First-principles data

According to DFT (PBEsol), Pd₂AuGaSn (P3m1, no. 156) has a min. optical phonon freq. at Γ (imag. as negative) of 51.16 1/cm.

According to DFT (PBEsol), Mg₂Cu₃Sb (P3̄m1, no. 164) has a volume of 16 Å3/atom.

According to r2SCAN meta-GGA, CsRbSbF₅ (Amm2, no. 38) ((100) biaxial strain, ε = -1.6%) has a volume of 20 Å3/atom.

At the r2SCAN meta-GGA level, Ru (Cmcm, no. 63) shows a volume of 13 Å3/atom. Measurements on Ru (P63/mmc) find a volume of 13.55 Å³/atom (diffraction).